1. Mo₅Si₃Te₃Se₇S₆ (Pm, no. 6): r2SCAN+rVV10 atomic volume 25 Å³ per atom
2. Ga₈WO₁₂Se₂ (Pm, no. 6): HSE06+D3 atomic volume 12 Å³ per atom
3. Cu₃NiO₆ (Cmmm, no. 65): r2SCAN meta-GGA atomic volume 10 Å³ per atom
4. Ba₅Zr₂Ti₂NbN₁₀ (P4, no. 75): r2SCAN+rVV10 atomic volume 17 Å³ per atom
5. KNa₅AlAs₃ (P1̄, no. 2): r2SCAN meta-GGA atomic volume 25 Å³ per atom
6. CdZnSiSe₄ (I4̄, no. 82): HSEsol atomic volume 24 Å³ per atom
7. BaGe₂Sb₂ (P4₂mc, no. 105): r2SCAN meta-GGA atomic volume 32 Å³ per atom
8. RuIr₂ZnGa₂Ge₂ (Pnna, no. 52): r2SCAN meta-GGA atomic volume 15 Å³ per atom
9. Hf₂Re₄Si₅ (Ibam, no. 72): r2SCAN meta-GGA atomic volume 15 Å³ per atom
10. Y₄SbTe₃ (P3̄m1, no. 164): r2SCAN meta-GGA atomic volume 30 Å³ per atom
11. Na₄Li₂GeSbS₂ (I4/mmm, no. 139): vdW-DF3-opt2 atomic volume 21 Å³ per atom
12. Pd₅Au₇ (Cmmm, no. 65): r2SCAN meta-GGA atomic volume 16 Å³ per atom
13. GaTaN₂ (P6₃/mmc, no. 194): HSE06 hybrid DFT atomic volume 10 Å³ per atom
14. In8PbSn2 (I4/mmm): DFT (PBEsol) atomic volume 26 Å³ per atom
15. YZrTaN₄ (Pnma, no. 62): DFT (PBEsol) atomic volume 14 Å³ per atom
16. As₂TeS₂ (Pnn2, no. 34): r2SCAN+rVV10 atomic volume 26 Å³ per atom
17. NaInTe₂ (R3̄m, no. 166): r2SCAN meta-GGA atomic volume 30 Å³ per atom; vs measured: NaInTe2 (I4/mcm): volume = 31.53 Å³/atom (diffraction)
18. YCu3Sc2S6 (P2/m): r2SCAN meta-GGA atomic volume 19 Å³ per atom
19. Ca₂Pt₃O₈ (R3̄m, no. 166): HSE06 hybrid DFT atomic volume 13 Å³ per atom; vs measured: volume = 13.13 Å³/atom (diffraction)
20. LiHf₃AlC₄ (R3m, no. 160): r2SCAN meta-GGA atomic volume 12 Å³ per atom
21. cuprite-type silver oxide: r2SCAN+rVV10 atomic volume 18 Å³ per atom; vs measured: volume = 17.98 Å³/atom (diffraction)
22. defect chalcopyrite cadmium thioaluminate (I4̄, no. 82): r2SCAN+rVV10 atomic volume 22 Å³ per atom; vs measured: volume = 22.82 Å³/atom (diffraction)
23. LiSc(TeO3)2 (R3): r2SCAN+D4 atomic volume 15 Å³ per atom
24. CdSbAs (I2₁2₁2₁, no. 24): r2SCAN meta-GGA atomic volume 28 Å³ per atom
25. Ni₃Pt₇ (C2/m, no. 12): r2SCAN meta-GGA atomic volume 14 Å³ per atom
26. Cd₂InAsS₂ (Cmc2₁, no. 36): r2SCAN+rVV10 atomic volume 26 Å³ per atom
27. LiCuSb (P6₃mc, no. 186): r2SCAN meta-GGA atomic volume 18 Å³ per atom
28. LiCu₂InS₄ (I4̄, no. 82): r2SCAN+rVV10 atomic volume 20 Å³ per atom
29. Ca₃Pr₅Zn₄ (P4/mmm, no. 123): r2SCAN meta-GGA atomic volume 31 Å³ per atom
30. Ag2NiO3 (Cm): r2SCAN meta-GGA atomic volume 12 Å³ per atom
31. SrCa3Al2Ge2O12 (P-4m2): r2SCAN+rVV10 atomic volume 10 Å³ per atom
32. BaB₂N₂F₂ (P3̄, no. 147): r2SCAN+rVV10 atomic volume 14 Å³ per atom